First-principles data

According to DFT-HSE06, Ga5AlN5As (P3) has a computed widest DOS gap near the Fermi level EF of 2.415 eV and a computed ε(lowest unoccupied) − ε(highest occupied) of 2.415 eV. At the DFT-HSE06 level, a neutral Ag_Al center in LiAgAl2Se4 (I-42m) (40-atom cell) shows a computed widest DOS gap near the Fermi level EF of 2.413 eV and a computed ε(lowest unoccupied) − ε(highest occupied) of 0.000 eV. According to DFT (LDA), a sheet of ZrTeS4 has a computed widest DOS gap near the Fermi level EF of 1.184 eV and a computed ε(lowest unoccupied) − ε(highest occupied) of 1.184 eV. According to DFT-HSE06, In4Ga3Sb7 (Imm2) has a computed widest DOS gap near the Fermi level EF of 0.333 eV and a computed ε(lowest unoccupied) − ε(highest occupied) of 0.333 eV. At the DFT-HSE06 level, a neutral Lu vacancy (site 1 of 2) in Lu2Te3 (Fddd) (40-atom cell) shows a computed widest DOS gap near the Fermi level EF of 1.239 eV and a computed ε(lowest unoccupied) − ε(highest occupied) of 0.000 eV. According to DFT-HSE06, CsCrTe2 (R3m) has a computed widest DOS gap near the Fermi level EF of 0.871 eV, a computed ε(lowest unoccupied) − ε(highest occupied) of 0.871 eV and a largest atomic spin magnetic moment of 3.533 μ_B. At the r²SCAN0 level, a Bi_Mo center in wolframite-type nickel molybdate (P2/c) (1 in 8) (remark: not the ground state) shows a computed widest DOS gap near the Fermi level EF of 2.425 eV, a computed ε(lowest unoccupied) − ε(highest occupied) of 0.000 eV, a total magnetic moment per cell of 15 μ_B and a largest atomic spin magnetic moment of 1.768 μ_B. Experimentally, undoped NiMoO4 (P2/c) has a band gap of 1.7 eV (polycrystal, 295 K, optical reflectance edge). According to DFT-PBEsol, a Pt_Si center in wurtzite-stannite MgCu2SiSe4 (1 in 4) has a computed widest DOS gap near the Fermi level EF of 0.469 eV and a computed ε(lowest unoccupied) − ε(highest occupied) of 0.153 eV. At the DFT-r2SCAN level, an I_Se center (4-fold site) in SrSb2Se4 (Fdd2) (1 in 16) shows a computed widest DOS gap near the Fermi level EF of 1.050 eV and a computed ε(lowest unoccupied) − ε(highest occupied) of 0.000 eV. According to DFT-HSE06, a Mg_Zn center in CuZn2P2O8 (P-1) (1 in 4) (remark: doubtful) has a computed widest DOS gap near the Fermi level EF of 3.983 eV. At the AM05 level, MgZn2S3 (P31m) shows a computed widest DOS gap near the Fermi level EF of 2.435 eV and a computed ε(lowest unoccupied) − ε(highest occupied) of 2.435 eV. At the DFT-HSE06 level, an As_Zn center in copper zinc tin sulfide (Cu2ZnSnS4) (I-4) (1 in 4) shows a computed widest DOS gap near the Fermi level EF of 1.117 eV and a computed ε(lowest unoccupied) − ε(highest occupied) of 0.000 eV. According to HISS, Mo2SnS6 (P3m1) has a computed widest DOS gap near the Fermi level EF of 0.669 eV and a computed ε(lowest unoccupied) − ε(highest occupied) of 0.669 eV. At the DFT-HSE06 level, a Se_O center (3-fold site) in RbH3O2 (Cc) (1 in 12) shows a computed widest DOS gap near the Fermi level EF of 3.713 eV and a computed ε(lowest unoccupied) − ε(highest occupied) of 3.713 eV. According to vdW-DF2, an I_Se center (site 2 of 3) in Hg6SSe5 (C2) (1 in 15) has a computed widest DOS gap near the Fermi level EF of 0.549 eV and a computed ε(lowest unoccupied) − ε(highest occupied) of 0.000 eV. At the r²SCAN+D3(BJ) level, an In_Ga center (site 2 of 2) in 3R-gallium(II) selenide (1 in 14) shows a computed widest DOS gap near the Fermi level EF of 1.396 eV and a computed ε(lowest unoccupied) − ε(highest occupied) of 1.396 eV. Measurements on undoped GaSe (R3m) find a band gap of 2.1 eV (Photoluminescence). According to DFT-HSE06, Pb8Sn4S9BrSe2 (Cm) (close pair) has a computed widest DOS gap near the Fermi level EF of 0.224 eV and a computed ε(lowest unoccupied) − ε(highest occupied) of 0.000 eV. According to DFT-HSE06, TiPdPb (F-43m) has a computed widest DOS gap near the Fermi level EF of 0.605 eV and a computed ε(lowest unoccupied) − ε(highest occupied) of 0.605 eV. At the DFT-HSE06 level, Ga3SiCN3 (Pm) shows a computed widest DOS gap near the Fermi level EF of 3.843 eV and a computed ε(lowest unoccupied) − ε(highest occupied) of 3.843 eV. At the DFT-r2SCAN level, a Te_Cl center (site 2 of 3) in TlZnCl3 (Cc) (1 in 18) shows a computed widest DOS gap near the Fermi level EF of 2.250 eV and a computed ε(lowest unoccupied) − ε(highest occupied) of 1.078 eV. According to DD-r²SCANH, a Cr_Ca center in cubic calcium fluoride (1 in 8) has a computed widest DOS gap near the Fermi level EF of 8.610 eV, a computed ε(lowest unoccupied) − ε(highest occupied) of 8.610 eV, a total magnetic moment per cell of 4 μ_B and a largest atomic spin magnetic moment of 3.504 μ_B. In experiments on undoped CaF2 (Fm-3m), the band gap is 12.0 eV. According to HISS, a neutral Pb-on-Zr antisite in PbZrO3 (Imma) (30-atom cell) has a computed widest DOS gap near the Fermi level EF of 3.666 eV and a computed ε(lowest unoccupied) − ε(highest occupied) of 3.666 eV. At the r²SCANh level, Ag2InBSe4 (I-4) shows a computed widest DOS gap near the Fermi level EF of 1.530 eV and a computed ε(lowest unoccupied) − ε(highest occupied) of 1.530 eV. At the optB88-vdW level, BaCaS2 (P63/mmc) shows a computed widest DOS gap near the Fermi level EF of 2.086 eV and a computed ε(lowest unoccupied) − ε(highest occupied) of 2.086 eV.